Relaxed structures from a DFT study of Y on Hf's site in HfO2 (Pca21)

They can include metastable forms and reference structures, such as a clean host or a free molecule. Learned potentials proposed many of the starting structures, and made any amorphous part.

A periodic cell (Hf31O64Y, charge +1), relaxed in r2SCAN with forces of up to 0.39 eV/Å left:
96
Lattice="10.4923 0 0 5.2462 -10.0601 0 5.2462 0 -10.1175" pbc="T T T"
Y 10.713 -8.99 -10.055
Hf 10.639 -3.868 -10.11
Hf 15.845 -3.805 -10.095
O 9.543 -7.109 -9.62
O 14.538 -9.872 -8.865
O 11.888 -5.245 -8.876
O 14.511 -4.856 -8.862
O 9.178 -4.751 -8.877
O 11.851 -0.246 -8.867
O 19.66 -9.933 -8.781
O 17.077 -5.2 -8.844
O 6.694 -0.262 -8.802
O 8.61 -7.217 -8.444
O 16.518 -7.875 -8.328
O 13.852 -7.232 -8.325
O 5.933 -2.864 -8.285
O 11.186 -2.901 -8.308
O 8.576 -2.15 -8.291
O 13.828 -2.223 -8.345
O 11.251 -7.935 -8.006
Hf 18.136 -9.045 -7.57
Hf 10.384 -6.166 -7.611
Hf 15.553 -6.212 -7.581
Hf 12.954 -3.865 -7.597
Hf 7.702 -3.834 -7.594
Hf 5.068 -1.177 -7.563
Hf 10.298 -1.207 -7.598
Hf 12.965 -8.906 -7.54
O 6.477 -5.218 -6.351
O 9.105 -4.852 -6.36
O 9.075 -9.884 -6.291
O 14.364 -9.882 -6.317
O 11.724 -5.243 -6.329
O 14.334 -4.855 -6.348
O 6.467 -0.21 -6.293
O 11.714 -0.211 -6.346
O 7.175 -7.881 -5.845
O 9.791 -7.191 -5.802
O 15.058 -7.18 -5.752
O 7.185 -2.854 -5.778
O 12.422 -2.869 -5.787
O 4.533 -2.173 -5.788
O 9.794 -2.179 -5.772
O 12.493 -7.941 -5.646
Hf 10.674 -8.874 -5.071
Hf 15.92 -8.883 -5.062
Hf 8.074 -6.213 -5.097
Hf 10.675 -3.854 -5.065
Hf 5.443 -3.828 -5.117
Hf 8.047 -1.163 -5.05
Hf 13.288 -6.202 -5.042
Hf 13.294 -1.189 -5.031
O 14.536 -4.782 -3.854
O 9.304 -9.874 -3.791
O 14.537 -9.852 -3.813
O 6.67 -5.198 -3.842
O 11.922 -5.208 -3.792
O 9.284 -4.828 -3.817
O 6.665 -0.194 -3.783
O 11.912 -0.144 -3.837
O 11.2 -7.871 -3.254
O 8.578 -7.201 -3.291
O 5.95 -2.854 -3.275
O 11.219 -2.838 -3.261
O 5.948 -7.865 -3.249
O 13.884 -7.165 -3.172
O 3.328 -2.157 -3.236
O 8.588 -2.165 -3.247
Hf 5.152 -6.077 -2.719
Hf 12.942 -8.87 -2.557
Hf 10.293 -6.201 -2.558
Hf 7.715 -8.891 -2.533
Hf 7.696 -3.823 -2.541
Hf 12.93 -3.825 -2.529
Hf 5.096 -1.159 -2.536
Hf 10.333 -1.143 -2.547
O 9.112 -9.85 -1.26
O 14.296 -9.88 -1.312
O 6.39 -5.23 -1.292
O 11.617 -5.157 -1.291
O 3.831 -5.028 -1.329
O 9.033 -4.833 -1.278
O 1.339 -0.315 -1.341
O 6.456 -0.159 -1.262
O 7.137 -7.804 -0.806
O 4.527 -2.213 -0.755
O 12.449 -7.836 -0.747
O 9.799 -7.19 -0.736
O 1.953 -2.934 -0.665
O 7.148 -2.862 -0.735
O 9.796 -2.132 -0.73
Hf 13.065 -6.048 -0.053
Hf 10.659 -8.882 -0.005
Hf 8.056 -6.208 -0.012
Hf 2.812 -1.181 -0.015
Hf 8.026 -1.171 -0.018
